At the DFT-HSE06 level, Mn2InC2 (Cmmm) (remark: not the ground state) shows a calculated E_gap of 0.00 eV. According to DFT (LDA), Pd2Pt2Ge (Pm, monoclinic) has a calculated E_gap of 0.00 eV. At the DFT-r2SCAN level, EuMn2Sb2 (P3m1, trigonal) (remark: without LO-TO splitting) shows a highest Γ-point phonon frequency of 203 1/cm. According to DFT-r2SCAN, ordered ZnS0.375Se0.625 (R3m, rhombohedral) has an E_f of -0.89 eV/atom. According to HSE06+D3(BJ), HfTi2Te6 (P-31m, trigonal) has a lowest zone-centre optic mode frequency (negative when imaginary) of 76.51 1/cm. According to TM, La6MnZnN2 (I4/mmm, tetragonal) has a density of states N(E) averaged over approximately EF ± 0.2 eV of 0.926 states/eV per atom, a degree of spin polarisation around EF of -6.01 % and a maximum atom-resolved spin moment of 3.729 μ_B. According to HSE12+SOC, LuTi2Ga4 (I4/mmm, tetragonal) (+1.2% axial strain in the [001] direction) has a mean atomic volume of 17.3 Å³/atom. At the DFT (LDA) level, GaTaO4 (C2/m, monoclinic) (remark: doubtful) shows a me* of 1.44 m0. At the DFT-PBEsol level, KLaS2 (R-3m, rhombohedral) (+1.5% axial strain in the [1-100] direction) shows a strain-induced change in total energy of 1.349 meV atom⁻¹ and a uniaxial stress σ (positive in tension) of 1.030 GPa. At the r2SCAN+rVV10 level, HfV3N2 (Amm2, orthorhombic) shows a mean atomic volume of 11.6 Å³/atom. At the DFT-HSE06 level, ordered Ba0.25Sr0.5Ca0.25O (Cmmm, orthorhombic) (under biaxial strain of -0.8% in the (001) plane) shows a calculated E_gap of 4.18 eV. In the lab, VIr3 (Pm-3m) shows a volume of 13.83 Å³/atom (diffraction). According to SevenNet-l3i5 (machine-learned potential), VIr3 (Pm-3m, cubic) has a mean atomic volume of 14.2 Å³/atom. In the lab, unstrained CdSe (hexagonal, P63mc) shows a band gap of 1.74 eV. According to DFT-HSE06, cadmoselite (CdSe) (+2% biaxial strain in (10-10), no Poisson relaxation) has a calculated smallest valence-to-conduction band gap at the same k-point of 1.380 eV, a strain-induced change in total energy of 7.741 meV atom⁻¹ and a mean in-plane stress σ∥ (positive = tensile) of 2.066 GPa. At the DFT-r2SCAN level, ErAlO3 (R-3c) (remark: without LO-TO splitting) shows a highest Γ-point phonon frequency of 783 1/cm. Measurements on GaSe (ε, P-6m2) find a smallest direct gap of 2.03 eV (single crystal, optical absorption). According to TASK, GaSe (Pnnm) has a calculated smallest valence-to-conduction band gap at the same k-point of 2.376 eV. At the DFT (LDA) level, Ir3In (Pm-3m, cubic) (using the Pt3In cell parameters) shows a lowest zone-centre optic mode frequency (negative when imaginary) of 84.51 1/cm. According to rMS-RPBEl, TiNbZn (Imm2, orthorhombic) (remark: doubtful: it includes the strain energy of another functional's geometry) has an E_f of -0.07 eV/atom. According to DFT-PBEsol, Ga2B3P5 (Imm2) has an elastic Debye temperature θD of 674.1 K. According to MS0, AgPN2 (I-42d) (at 4 GPa) has a mean atomic volume of 10.8 Å³/atom. According to DD-r2SCANH, AgSiAs (R3m, rhombohedral) has a calculated E_gap of 1.30 eV. At the r2SCAN+rVV10 level, Sn3S5Se (R3) shows a D_calc of 4.640 g cm⁻³, an average nearest-neighbor distance of 2.583 Å, a length of lattice vector a of 6.387 Å, a lattice parameter c of 18.09 Å and an avg. NN distance at the Sn site (6 neighbors) of 2.595 Å. At the r2SCAN+SOC level, TaRh2 (Cmcm, orthorhombic) shows a mean atomic volume of 15.1 Å³/atom. According to DFT-PBEsol, SrN3Br (P21/m) (remark: doubtful) has a direction-averaged hole mass mh (harmonic mean) of 1.061 m0. According to r2SCAN+D3(BJ)-ATM, TlGaCl2F4 (C2/m) (remark: without LO-TO splitting) has a highest Γ-point phonon frequency of 519 1/cm. According to SevenNet-0+D3(BJ) (machine-learned potential), NbPO5 (P4/nmm) (-0.8% biaxial strain in the (100) plane) has a strain-induced change in total energy of 1.180 meV atom⁻¹ and a mean in-plane stress σ∥ (positive = tensile) of -1.963 GPa. At the DFT (LDA) level, zinc-blende CoN (-3% axial strain in the [110] direction) shows a calculated E_gap of 0.00 eV. According to PBEsol on HSE06 bands + spin-orbit coupling, KCaAs (P4/nmm) has a spherically averaged electron mobility μn (300 K) of 104.5 cm² V⁻¹ s⁻¹, a μe in the basal plane at 300 K of 110.2 cm² V⁻¹ s⁻¹ and a c-axis electron mobility μn (300 K) of 93.17 cm² V⁻¹ s⁻¹. According to PBEsol+D3(BJ), ordered Mg0.5Cd0.5Ge2 (P2/m, monoclinic) has a calculated E_gap of 0.00 eV. At the MACE-MPA-0 (machine-learned potential) level, MoTaAlC (P-6m2, hexagonal) shows an E_f of -0.37 eV/atom. At the DFT (LDA) level, LiNbO2 (P6_3/mmc, hexagonal) (+2.4% biaxial strain in (11-20), no Poisson relaxation) shows a strain-induced change in total energy of 12.69 meV atom⁻¹ and a mean in-plane stress σ∥ (positive = tensile) of 8.659 GPa. According to HSEsol, Ti3NiCu8 (P-3m1, trigonal) has a density of states N(E) averaged over approximately EF ± 0.4 eV of 0.527 states/eV per atom. According to DFT-r2SCAN, Ba3Sc4O9 (R-3, rhombohedral) has a lowest zone-centre optic mode frequency (negative when imaginary) of -58.19 1/cm, an ε∞ (isotropic average) of 4.330, a static refractive index n(0) averaged over directions of 2.081 and a signed birefringence (nε − nω) of 0.059.